{"formula": "I2MnNi2", "sg": "P-3m1, #164", "xc": "HSE06", "computed Eg^dir [eV]": 1.62}
{"formula": "Ba2CuO4Pd", "sg": "P-1, #2", "xc": "r²SCAN", "computed Eg^dir [eV]": 0.80}
{"formula": "Na3AsS3", "sg": "R3c", "xc": "HSE06", "computed Eg^dir [eV]": 3.22}
{"formula": "sulvanite-type copper niobium selenide", "xc": "r2SCANh", "computed Eg^dir [eV]": 2.66, "ρ [g/cm3]": 5.44, "formation energy with respect to competing phases [meV per atom]": -116, "experiment": "smallest direct gap = 2.45 eV (powder, optical absorption)"}
{"formula": "Ag3K2P2Rb", "sg": "R-3m, #166", "xc": "HSEsol", "computed Eg^dir [eV]": 1.71, "ρ [g/cm3]": 4.32, "formation energy with respect to competing phases [meV per atom]": -13}
{"formula": "FeHO5Sc2", "sg": "Cc, #9", "xc": "r²SCAN", "computed Eg^dir [eV]": 2.11}
{"formula": "FLuSe", "sg": "P4/nmm, #129", "xc": "HSE06", "computed Eg^dir [eV]": 1.97}
{"formula": "As2SeS2", "sg": "Cm", "xc": "HSE06", "computed Eg^dir [eV]": 2.26}
{"formula": "Sr3Co2O5I2", "sg": "C2/m", "xc": "HSE06", "computed Eg^dir [eV]": 1.57}
{"formula": "KNN", "sg": "R3, #146", "xc": "r2SCANh", "computed Eg^dir [eV]": 5.39, "ρ [g/cm3]": 4.11, "formation energy with respect to competing phases [meV per atom]": 31, "experiment": "Na0.5K0.5NbO3 (alloy, Amm2): density = 4.46 g/cm³ (ceramic, hot pressed, 98.9% dense)"}
{"formula": "Br6NaRb2Rh", "sg": "P-3m1, #164", "xc": "HSE06", "computed Eg^dir [eV]": 3.00}
{"formula": "Ba2O6ThZr", "sg": "Fm-3m, #225", "xc": "HSE06", "computed Eg^dir [eV]": 5.37, "ρ [g/cm3]": 6.89, "formation energy with respect to competing phases [meV per atom]": 64}
{"formula": "Ba2CdSb2", "sg": "Cmc21", "xc": "HSE06", "computed Eg^dir [eV]": 1.05}
{"formula": "tetragonal double perovskite CdO6Sr2W", "xc": "r2SCANh", "computed Eg^dir [eV]": 4.45, "ρ [g/cm3]": 6.96, "formation energy with respect to competing phases [meV per atom]": 17}
{"formula": "Cu2HfK2Se4", "sg": "C2/m, #12", "xc": "HSE06", "computed Eg^dir [eV]": 0.66}
{"formula": "NaO2Tm", "sg": "C2/c, #15", "xc": "HSE06", "remark": "4f levels left out", "computed Eg^dir [eV]": 6.09}